D03 Fe3Ga was studied in r2SCAN+D3, where its ΔH_f equals -0.1 eV/atom.
fayalite (Fe2SiO4) was studied in LAK, where its lattice parameter a equals 10.576 Å, its b-axis lattice constant equals 6.106 Å and its cell length c equals 4.843 Å. As measured, it has a = 10.479 Å (300 K, time-of-flight neutron powder diffraction, on the paper's own axes).
CdSb (Pbca) (structure relaxed with r2SCAN+rVV10) was studied in B3LYP, where its calculated E_g (direct) equals 0.99 eV.
Within r2SCAN+rVV10, BaZnP2O7 (P-1) is found to have a mean atomic volume of 13 Å^3/atom. Measurements on it find a volume of 13.01 Å³/atom (diffraction).
NdAlGe (I41md) was studied in HSE06, where its mean atomic volume equals 22 Å^3/atom.
Within revPBE+D3, calciotantite (CaTa4O11) is found to have an ε_inf of 5.12.
Within LAK, InTe (Fm-3m) is found to have a lattice parameter a of 6.391 Å. As measured, it has a = 6.16 Å (NaCl type, made at high pressure and temperature).
SrB4O7 (Pmn21) was studied in LAK, where its mean atomic volume equals 8 Å^3/atom. In the lab, SrB4O7 (Pmn21) shows a volume of 8.37 Å³/atom (diffraction).
2H-MoSe2 was studied in LDA, where its ΔH_f equals -0.7 eV/atom. When MoSe2 (P63/mmc) is measured, the formation enthalpy is -234.2 kJ/mol (powder, 298.15 K, fluorine-combustion calorimetry).
CrBr3 (R-3) was studied in r2SCAN+D4, where its ΔH_f equals -1.1 eV/atom. Experimentally, it has a formation enthalpy of -432.6 kJ/mol (298.15 K).
CuFeSe2 (P-42m) was studied in PBE+U, where its mean atomic volume equals 23 Å^3/atom. Experimentally, CuFeSe2 (P-42c) has a volume of 21.12 Å³/atom (diffraction).
Within PBE0, fluorite-type SrCl2 (Fm-3m) (remark: of the electrons alone, at long wavelengths) is found to have a refr. index of 1.64 and an optical anisotropy Δn of 0.000. When it is measured, the refractive index is 1.65 (at 589 nm).
TiNiSb (F-43m) was studied in PBEsol, where its local spin moment on Ti equals 0.00 μ_B.
orthorhombic CaCl2 (Pnnm) was studied in HSE06, where its mean atomic volume equals 29 Å^3/atom. In experiments on CaCl2 (Pnnm), the volume is 28.09 Å³/atom (diffraction).
rhombohedral Bi2Te3 (R-3m) was studied in r2SCAN, where its bulk elastic modulus equals 20 GPa. Experiment gives it a bulk modulus of 37.4 GPa (at room temperature).
Within SCAN, bixbyite In2O3 (Ia-3) is found to have a mean atomic volume of 13 Å^3/atom. When it is measured, the volume is 12.94 Å³/atom (diffraction).
Within r2SCANh, Na3WO4Cl (P4/nmm) is found to have a calculated bandgap energy of 6.2 eV.
InSb2S4Cl (C2/m) (on the r2SCAN+rVV10 structure) was studied in r2SCANh, where its calculated E_g (direct) equals 2.30 eV. Experimentally, it has a band gap of 1.8 eV (UV-vis diffuse reflectance).
Within PBE0, C15 TaCo2 (Fd-3m) is found to have a local spin moment on Co of 1.94 μ_B.
Within r2SCAN+D3, γ-CuBr is found to have a highest phonon frequency as q → 0 including the nonanalytic term of 165 cm-1 and a wavenumber of the LO mode at the zone centre of 165 cm-1. Experiment gives it a zone-centre LO phonon of 20.7 meV (zincblende, 4 K).
Within r2SCAN, Mn3Sn (P63/mmc) is found to have a local spin moment on Mn of 3.85 μ_B. Experiment gives it an ordered moment of 3 μB (hexagonal, AB-stacked breathing kagome, for Mn, neutron diffraction).
Within vdW-DF3-opt2, cubic Laves phase CeAl2 is found to have a net spin moment of 0.3 Bohr magnetons per atom.
Within HSE06 with spin-orbit coupling, LaOBr (P4/nmm) (geometry optimized with r2SCAN) is found to have a calculated E_g (direct) of 5.13 eV. In experiments on it, the band gap is 5.35 eV (powder, diffuse reflectance).
Within vdW-DF2, RbCuZrS3 (Cmcm) is found to have a calculated E_g (direct) of 0.76 eV. As measured, RbCuZrS3 (Cmcm) has a band gap of 1.44 eV (diffuse reflectance).